Computed values

GaTe, two-dimensional crystal, -1.2% biaxial strain in its plane by HSE06@PBE => valence band maximum below the vacuum level 5.65 eV
Ag2CuSn (Pm), +2.4% biaxial strain in the (001) plane, other dimensions held by DFT-PBEsol => mean NN distance 2.790 Å, minimum first-shell distance around Cu 2.729 Å, maximum distance from Cu to its first-shell neighbors 3.148 Å
CoZnO2 (P-6m2) by MACE-MPA-0 (machine-learned potential) (remark: without LO-TO splitting) => highest phonon wavenumber at q = 0 (without LO–TO splitting) 401 cm⁻¹
InB2AlP4 (Amm2), +2% uniaxial strain along [001], other dimensions held by AM05 => computed smallest direct gap 0.411 eV
TaRhIr2 (P4/mmm), on the lattice of TaRhCo2 by DFT-PBEsol => average DOS within approximately ±0.2 eV of the Fermi level 0.312 states/eV per atom, average vF 7.436 10⁵ m/s, unscreened plasma energy averaged over polarisation directions 6.388 eV, intraband plasma frequency ωp (E ∥ ab) 6.509 eV, unscreened plasma frequency along c 6.139 eV, product of resistivity and electron mean free path, averaged over directions 10.27 10⁻¹⁶ Ω m²
CO2 (P6222), at 12 GPa by DFT-HSE06 => computed band gap Eg 8.82 eV
Sr2MnO3Cl (P4/nmm), spins alternating (100) planes by rSCAN => net magnetic moment μ 0.00 μB per atom
TaNbFe4In2 (R-3m) by DFT (LDA) (remark: doubtful) => average DOS within approximately ±0.2 eV of the Fermi level 0.249 states/eV per atom
galena (PbS) (Fm-3m) by RPBE => GH 28.34 GPa, E_VRH 70.92 GPa, stiffness matrix element C11 109.6 GPa, stiffness matrix element C12 16.48 GPa, stiffness matrix element C44 20.09 GPa, VRH Poisson's ratio 0.251 [experiment: shear modulus = 31.9 GPa (galena, single crystal, 298 K), Young's modulus = 71.5 GPa (galena), C11 = 126.1 GPa (rock salt, 300 K), C12 = 29.8 GPa (300 K), C44 = 23 GPa (300 K), Poisson's ratio = 0.27 (polycrystal, PECS sintered)]
PbSnP2 (R3m) by PBE+D3(BJ) => a-axis lattice constant 4.019 Å, unit cell dimension c 26.16 Å, density 5.280 g/cm3, mean NN distance 2.561 Å, minimum first-shell distance around P 2.487 Å, maximum distance from P to its first-shell neighbors 2.698 Å
In2GaAlO6 (P-6m2), +1% biaxial strain in the (0001) plane, other dimensions held by HSE06@PBE => computed band gap Eg 3.28 eV
ordered Ge0.5Si2.5N4 (Pm), -1.5% uniaxial strain along [010] by DFT-PBE => strain energy Es 3.778 meV/atom, longitudinal stress in uniaxial tension (+) or compression (−) -7.274 GPa
Sr2AlTaO6 (P4/mmm) by PET-OMat-S (machine-learned potential) => average volume per atom 12.4 Å3/atom
LiOH (R3m), -4.5% uniaxial strain along [0001] by DFT (LDA) => orientationally averaged electronic relative permittivity εr,∞ 2.650
Pt2GeNi (Pmn2_1) by DFT-PBE => average volume per atom 15.3 Å3/atom
WSTe (P-6m2) by PBE+D3(BJ) => average volume per atom 20.4 Å3/atom
WMoO6, sheet, +2.4% biaxial strain in its plane by HSE06@PBE (remark: doubtful) => valence band maximum below the vacuum level 9.49 eV
L12 AuAg3 (Pm-3m) by DFT-PBEsol => VRH Poisson's ratio 0.377, polycrystalline longitudinal sound velocity 3.728 km s⁻¹, S-wave velocity of the polycrystalline material 1.659 km s⁻¹, Debye temperature (elastic) 218.2 K
Sn3SeTe2 (P-3m1) by DFT-PBE => average volume per atom 31.5 Å3/atom
TaCd3 (Pm-3m) by PET-OMat-S (machine-learned potential) => average volume per atom 19.9 Å3/atom
MoReS4 (Pm) by PBE+D3(BJ) => average DOS within approximately ±0.2 eV of the Fermi level 0.467 states/eV per atom
Mg2PCl (R3m) by DFT-PBE => stiffness matrix element C33 23.36 GPa, stiffness matrix element C44 9.26 GPa
3C-SiC (F-43m) by GW (G₀W₀@PBE) => computed band gap Eg 2.23 eV [experiment: band gap = 2.2 eV (3C, bulk)]
AlB3N4 (Pmm2), at 1 GPa by PBE+D3(BJ) => a-axis lattice constant 2.634 Å, unit-cell parameter b 6.466 Å, unit cell dimension c 4.702 Å, density 2.394 g/cm3, mean NN distance 1.497 Å, minimum first-shell distance around B 1.364 Å
K2In2Fe2O7 (P-31m) by DFT-r2SCAN => net magnetic moment μ 0.00 μB per atom
YScIn2N4 (P2/m) by PET-OMat-S (machine-learned potential) => minimum optical phonon frequency ω_min at the Γ point (imaginary modes negative) 101.9 cm⁻¹
rutile TiO2 (P42/mnm), +1.5% biaxial strain in the (001) plane, other dimensions held by Buckingham (force field) => minimum optical phonon frequency ω_min at the Γ point (imaginary modes negative) 169.2 cm⁻¹
PbF2 (P42/mnm) by DFT-r2SCAN (remark: doubtful: it includes the strain energy of another functional's geometry) => energy relative to the Pnma phase 94.21 meV/atom
Co2FeCd (P4/mmm) by MACE-MPA-0 (machine-learned potential) => bulk modulus B 144 GPa
rock-salt RbI by PBE+D4 => average volume per atom 50.4 Å3/atom [experiment: volume = 49.21 Å³/atom (diffraction)]
BaZrAu4Al4 (P4mm) by PET-OMat-S (machine-learned potential) => heat of formation -0.53 eV/atom
SnWO5 (Pm), +0.75% biaxial strain in the (010) plane by DFT-r2SCAN (remark: doubtful) => average electron effective mass 0.64 m_e